1. CsGeB3O7 (Pna2_1, no. 33): rev-vdW-DF2 a-axis lattice constant 9.584 Å, lattice constant b 9.739 Å, c-axis length 7.037 Å; vs measured: a = 9.542, b = 9.823, c = 7.009 Å (293 K, diffraction, on the paper's own axes)
2. calcium zinc phosphide CaZn2P2 (P-3m1, no. 164), at the r²SCAN equilibrium geometry: G0W0 from HSE06 calculated smallest valence-to-conduction band separation at the same k-point 2.24 eV
3. cesium tin iodide Cs2SnI6 (Fm-3m, no. 225): B3LYP calculated band-gap energy 1.5 eV
4. Rb (Im-3m): revPBE+D3 a-axis lattice constant 5.642 Å; vs measured: a = 5.63 Å (bcc)
5. CrP4 (C2/c): BLYP formation energy -0.2 eV atom⁻¹
6. chalcopyrite ZnGeP2 (I-42d): PBE0 highest Γ phonon frequency (with NAC) 415 cm-1
7. rhombohedral B4C: r2SCAN0 isotropic modulus of rigidity 198 GPa, aggregate Young's modulus 467 GPa, Poisson coefficient ν in the isotropic approximation 0.180, elastic stiffness coefficient c11 545 GPa, elastic stiffness coefficient c12 117 GPa, elastic stiffness coefficient c13 74.2 GPa; vs measured: shear modulus 199 GPa (ceramic), Young's modulus 448 GPa (293 K), Poisson's ratio 0.207 (B4C type)
8. molybdenum nitride Mo2N (I4_1/amd, no. 141): r²SCAN bulk modulus B 320 GPa; vs measured: Mo2N (phase not stated): bulk modulus 301 GPa
9. frohbergite (FeTe2): r2SCAN-L total magnetic moment per atom 0.0 μB per atom
10. cubic NiO: RPBE frequency of the q = 0 transverse optical mode 308 cm-1; vs measured: zone-centre TO phonon 401 cm⁻¹ (NaCl type)
11. CuAl2-type FeGe2: GGA-PBE Fe spin moment 1.49 Bohr magnetons; vs measured: ordered moment 1 μB (for Fe, 4.2 K, approximate)
12. half-Heusler DyNiSb: MS2 formation energy -0.9 eV atom⁻¹
13. UB2 (P6/mmm): r2SCAN+D4 a-axis lattice constant 3.075 Å, c-axis length 4.038 Å; vs measured: a = 3.136, c = 3.988 Å (AlB2 type)
14. LiBaB9O15 (R-3c, no. 167): HSE06+D3 average volume per atom 11 Å^3/atom; vs measured: volume 11.37 Å³/atom (293 K, diffraction)
15. chalcopyrite AgFeSe2: LDA average volume per atom 22 Å^3/atom
16. CuSiO3·H2O dioptase: HSEsol bulk modulus B 103 GPa